DFT results

formula & symmetry & case & measured & theory & V/N [Å3/atom] \\
\hline
MoN & No. 194 & uniaxial strain ∥ [0001]: +1% & unstrained MoN (P63mc): volume 10.01 Å³/atom (diffraction) & vdW-DF3-opt1 & 10.0 \\
AgNb$_{5}$ & No. 65 & - & - & r2SCAN+rVV10 & 17.7 \\
RbMoSeO6 & P312 & - & - & PET-OMat-S (machine-learned potential) & 16.4 \\
2H-AlAuO$_{2}$ & - & - & - & r2SCAN meta-GGA & 11.1 \\